Computed values

When NaKSeO4 in I-4 is calculated with SevenNet-0 (machine-learned potential), the shear modulus (Hill average) is 6.61 GPa, the Young's modulus (Hill average) is 18.09 GPa, the elastic constant C11 is 38.14 GPa, the elastic constant C12 is 18.17 GPa, the elastic constant C13 is 18.50 GPa and the elastic constant C33 is 25.08 GPa.
We ran Stillinger-Weber (force field) on CdZn2S3 in I-4m2 and found that its shear modulus (Hill average) is 29.75 GPa, its Young's modulus (Hill average) is 78.89 GPa, its elastic constant C11 is 134.2 GPa, its elastic constant C12 is 44.37 GPa, its elastic constant C13 is 54.87 GPa and its elastic constant C33 is 104.8 GPa.
When MgIn₂S₂Te₂ in C2, #5 is calculated with PBEsol, the shear modulus (Hill average) is 13.92 GPa, the Young's modulus (Hill average) is 35.85 GPa, the highest zone-centre vibration of the computed cell is 315.4 cm⁻¹, the Poisson's ratio (Hill average) is 0.288, the longitudinal speed of sound in a polycrystal is 3.198 km/s and the transverse speed of sound in a polycrystal is 1.745 km/s.
When Zr4AuIn3 in P4/mmm is calculated with SevenNet-l3i5 (machine-learned potential), the shear modulus (Hill average) is 25.45 GPa, the Young's modulus (Hill average) is 70.16 GPa, the elastic constant C11 is 125.3 GPa, the elastic constant C12 is 80.88 GPa, the elastic constant C13 is 89.20 GPa and the elastic constant C33 is 101.6 GPa.
When YNbO4 in Cmc21 is calculated with MACE-MPA-0 (machine-learned potential), the shear modulus (Hill average) is 59.81 GPa, the Young's modulus (Hill average) is 150.0 GPa, the Poisson's ratio (Hill average) is 0.254, the longitudinal speed of sound in a polycrystal is 6.057 km/s, the transverse speed of sound in a polycrystal is 3.480 km/s and the elastic Debye temperature is 480.0 K.
When Ra₄Sr₂Se₃S₃ in C2, #5 is calculated with PET-MAD-S 1.6+D3(BJ) (machine-learned potential), the shear modulus (Hill average) is 22.70 GPa, the Young's modulus (Hill average) is 58.33 GPa, the highest zone-centre vibration of the computed cell is 225.9 cm⁻¹, the energy of mixing from Ra2SrS3 and Ra2SrSe3 in the Immm structure is 8.578 meV/atom, the Poisson's ratio (Hill average) is 0.285 and the longitudinal speed of sound in a polycrystal is 3.639 km/s.
When LuTlSSe in P-6m2 is calculated with SevenNet-l3i5 (machine-learned potential), the shear modulus (Hill average) is 19.83 GPa, the Young's modulus (Hill average) is 51.56 GPa, the elastic constant C11 is 76.40 GPa, the elastic constant C12 is 28.33 GPa, the elastic constant C13 is 27.25 GPa and the elastic constant C33 is 68.59 GPa.
We ran SevenNet-0 (machine-learned potential) on Li₄ZnN₂ in R-3m, #166 and found that its shear modulus (Hill average) is 39.20 GPa, its Young's modulus (Hill average) is 98.64 GPa, its elastic constant C11 is 115.2 GPa, its elastic constant C12 is 31.56 GPa, its elastic constant C13 is 31.56 GPa and its elastic constant C33 is 213.5 GPa.
When NbW₂C₂N in Amm2, #38 is calculated with PET-OMat-S (machine-learned potential), the shear modulus (Hill average) is 244.7 GPa, the Young's modulus (Hill average) is 596.9 GPa, the Poisson's ratio (Hill average) is 0.220, the longitudinal speed of sound in a polycrystal is 7.299 km/s, the transverse speed of sound in a polycrystal is 4.374 km/s and the elastic Debye temperature is 652.0 K.
When Hf₃WO₈ in Immm, #71 is calculated with SevenNet-l3i5 (machine-learned potential), the shear modulus (Hill average) is 67.19 GPa, the Young's modulus (Hill average) is 181.1 GPa, the Poisson's ratio (Hill average) is 0.348, the longitudinal speed of sound in a polycrystal is 5.584 km/s, the transverse speed of sound in a polycrystal is 2.698 km/s and the elastic Debye temperature is 386.9 K.
We ran SevenNet-l3i5 (machine-learned potential) on GaAlNP in P3m1 and found that its shear modulus (Hill average) is 40.89 GPa, its Young's modulus (Hill average) is 108.1 GPa, its elastic constant C11 is 143.6 GPa, its elastic constant C12 is 73.71 GPa, its elastic constant C13 is 72.04 GPa and its elastic constant C33 is 197.5 GPa.
We ran SevenNet-0 (machine-learned potential) on CsRbNaAlH₆ in F-43m, #216 and found that its shear modulus (Hill average) is 10.71 GPa, its Young's modulus (Hill average) is 27.78 GPa, its highest zone-centre vibration of the computed cell is 1426 cm⁻¹, its energy of mixing from Rb2NaAlH6 and Cs2NaAlH6 in the Fm-3m structure is 2.764 meV/atom, its Poisson's ratio (Hill average) is 0.297 and its longitudinal speed of sound in a polycrystal is 3.568 km/s.
We ran PET-OMAD-S (machine-learned potential) on Pb₂Ge₃ in R3m, #160 and found that its shear modulus (Hill average) is 17.34 GPa, its Young's modulus (Hill average) is 45.89 GPa, its elastic constant C11 is 70.63 GPa, its elastic constant C12 is 32.57 GPa, its elastic constant C13 is 25.89 GPa and its elastic constant C33 is 80.31 GPa.
We ran SevenNet-0 (machine-learned potential) on IrCu₂ in C2/m, #12 and found that its shear modulus (Hill average) is 50.54 GPa, its Young's modulus (Hill average) is 139.6 GPa, its Poisson's ratio (Hill average) is 0.381, its longitudinal speed of sound in a polycrystal is 4.377 km/s, its transverse speed of sound in a polycrystal is 1.922 km/s and its elastic Debye temperature is 275.3 K.
When InB₄N₅ in Imm2, #44 is calculated with PET-OMAD-S (machine-learned potential), the shear modulus (Hill average) is 212.2 GPa, the Young's modulus (Hill average) is 514.2 GPa, the Poisson's ratio (Hill average) is 0.212, the longitudinal speed of sound in a polycrystal is 10.58 km/s, the transverse speed of sound in a polycrystal is 6.398 km/s and the elastic Debye temperature is 1085 K.
We ran PBEsol on ScInAl₂N₄ in P2/m, #10 and found that its shear modulus (Hill average) is 146.6 GPa, its Young's modulus (Hill average) is 360.7 GPa, its Poisson's ratio (Hill average) is 0.231, its longitudinal speed of sound in a polycrystal is 8.682 km/s and its transverse speed of sound in a polycrystal is 5.137 km/s.
When AuAgCu₂ in I4/mmm, #139 is calculated with EAM (force field), the shear modulus (Hill average) is 28.97 GPa, the Young's modulus (Hill average) is 80.74 GPa, the elastic constant C11 is 172.7 GPa, the elastic constant C12 is 104.7 GPa, the elastic constant C13 is 122.7 GPa and the elastic constant C33 is 122.6 GPa.
When Te in C2 is calculated with PET-OMAD-S (machine-learned potential), the shear modulus (Hill average) is 27.01 GPa, the Young's modulus (Hill average) is 63.72 GPa, the Poisson's ratio (Hill average) is 0.179, the longitudinal speed of sound in a polycrystal is 3.222 km/s, the transverse speed of sound in a polycrystal is 2.014 km/s and the elastic Debye temperature is 208.4 K. Measurements on Te (P3121) find a shear modulus of 16.7 GPa (polycrystal, 298 K) and a Young's modulus of 41 GPa. Measurements on Te (P3221) find a transverse speed of sound of 1.41 km/s (polycrystal, 98% dense, ultrasonic pulse-echo). Measurements on Te (hexagonal, P3121) find a Poisson's ratio of 0.33 and a longitudinal speed of sound of 2610 m/s (293 K). Measurements on Te (trigonal, P3121) find a Debye temperature of 153 K.
When PtPd₆Ag in Fm-3m, #225 is calculated with SevenNet-l3i5 (machine-learned potential), the shear modulus (Hill average) is 49.74 GPa, the Young's modulus (Hill average) is 135.7 GPa, the elastic constant C11 is 200.6 GPa, the elastic constant C12 is 149.0 GPa, the elastic constant C44 is 77.08 GPa and the Poisson's ratio (Hill average) is 0.364.
We ran HSE06 on LiBiH₆ in P312, #149 and found that its shear modulus (Hill average) is 11.72 GPa, its Young's modulus (Hill average) is 28.69 GPa, its elastic constant C11 is 31.06 GPa, its elastic constant C12 is 10.20 GPa, its elastic constant C13 is 9.24 GPa and its elastic constant C33 is 36.77 GPa.
When Cd₃Sc₃As₃Se₂S in Cm, #8 is calculated with SevenNet-l3i5 (machine-learned potential), the shear modulus (Hill average) is 9.62 GPa, the Young's modulus (Hill average) is 27.06 GPa, the highest zone-centre vibration of the computed cell is 276.0 cm⁻¹, the energy of mixing from CdScAsS and CdScAsSe in the R3m structure is 0.046 meV/atom, the Poisson's ratio (Hill average) is 0.406 and the longitudinal speed of sound in a polycrystal is 3.789 km/s.
When ZnCd₂HgS₃Se in Pm, #6 is calculated with MACE-MPA-0 (machine-learned potential), the shear modulus (Hill average) is 16.91 GPa, the Young's modulus (Hill average) is 45.57 GPa, the highest zone-centre vibration of the computed cell is 276.2 cm⁻¹, the energy of mixing from Cd3HgS3Se and Zn3HgS3Se in the Amm2 structure is 15.17 meV/atom, the Poisson's ratio (Hill average) is 0.347 and the longitudinal speed of sound in a polycrystal is 3.669 km/s.
When Ag₂CdGeSe₂Te₂ in Fmm2, #42 is calculated with MACE-MPA-0 (machine-learned potential), the shear modulus (Hill average) is 10.73 GPa, the Young's modulus (Hill average) is 29.35 GPa, the Poisson's ratio (Hill average) is 0.368, the longitudinal speed of sound in a polycrystal is 3.038 km/s, the transverse speed of sound in a polycrystal is 1.388 km/s and the elastic Debye temperature is 149.3 K.
When ordered W₀.₂₅Mo₀.₇₅N in P-3m1, #164 is calculated with MACE-MPA-0 (machine-learned potential), the shear modulus (Hill average) is 217.4 GPa, the Young's modulus (Hill average) is 559.7 GPa, the elastic constant C11 is 709.2 GPa, the elastic constant C12 is 315.6 GPa, the elastic constant C13 is 251.4 GPa and the elastic constant C33 is 900.4 GPa.
When K2CdCl2Br2 in I4/mmm is calculated with PET-OMat-S+D3(BJ) (machine-learned potential), the shear modulus (Hill average) is 6.71 GPa, the Young's modulus (Hill average) is 18.25 GPa, the elastic constant C11 is 42.63 GPa, the elastic constant C12 is 9.59 GPa, the elastic constant C13 is 13.35 GPa and the elastic constant C33 is 36.07 GPa.
We ran MACE-MPA-0 (machine-learned potential) on Mg₃Hg₃S₄Te₂ in P3m1, #156 and found that its shear modulus (Hill average) is 14.58 GPa, its Young's modulus (Hill average) is 39.04 GPa, its elastic constant C11 is 63.03 GPa, its elastic constant C12 is 33.81 GPa, its elastic constant C13 is 25.58 GPa and its elastic constant C33 is 67.60 GPa.
We ran PET-OMAD-S (machine-learned potential) on theta-Al₂Cu in I4/mcm, #140 and found that its shear modulus (Hill average) is 35.33 GPa, its Young's modulus (Hill average) is 94.94 GPa, its elastic constant C11 is 150.9 GPa, its elastic constant C12 is 76.36 GPa, its elastic constant C13 is 75.62 GPa and its elastic constant C33 is 154.9 GPa. As measured, it has a shear modulus of 41.4 GPa (4.2 K, ultrasonic pulse-echo) and a Young's modulus of 110 GPa.
When BaMg₂P₂ in I4/mmm, #139 is calculated with r2SCAN, the shear modulus (Hill average) is 25.88 GPa, the Young's modulus (Hill average) is 65.98 GPa, the elastic constant C11 is 119.8 GPa, the elastic constant C12 is 11.00 GPa and the elastic constant C13 is 25.08 GPa.
We ran PBEsol on In₂Al₃P₂Sb₃ in R3m, #160 and found that its shear modulus (Hill average) is 27.73 GPa, its Young's modulus (Hill average) is 71.56 GPa, its elastic constant C11 is 96.71 GPa, its elastic constant C12 is 39.27 GPa, its elastic constant C13 is 32.31 GPa and its elastic constant C33 is 110.9 GPa.
When SrZrO3 in Imma is calculated with PBEsol, the shear modulus (Hill average) is 79.78 GPa, the Young's modulus (Hill average) is 205.1 GPa, the Poisson's ratio (Hill average) is 0.285, the longitudinal speed of sound in a polycrystal is 6.963 km/s and the transverse speed of sound in a polycrystal is 3.817 km/s. Experiment gives SrZrO3 (Pnma) a Poisson's ratio of 0.25. Experiment gives SrZrO3 (perovskite, Pnma) a Young's modulus of 169.5 GPa (ceramic, pressureless sintered, nanoindentation).
When Zr₂VC₃ in P-3m1, #164 is calculated with PET-OMAD-S (machine-learned potential), the shear modulus (Hill average) is 170.4 GPa, the Young's modulus (Hill average) is 414.5 GPa, the elastic constant C11 is 463.1 GPa, the elastic constant C12 is 125.8 GPa, the elastic constant C13 is 144.2 GPa and the elastic constant C33 is 439.0 GPa.
When V₂CAl in R-3m, #166 is calculated with SevenNet-0 (machine-learned potential), the shear modulus (Hill average) is 51.28 GPa, the Young's modulus (Hill average) is 139.9 GPa, the elastic constant C11 is 236.2 GPa, the elastic constant C12 is 125.5 GPa, the elastic constant C13 is 134.8 GPa and the elastic constant C33 is 289.3 GPa. Measurements on V2CAl (P63/mmc) find a shear modulus of 116 GPa (polycrystal, ultrasonic speeds of sound) and a Young's modulus of 235 GPa.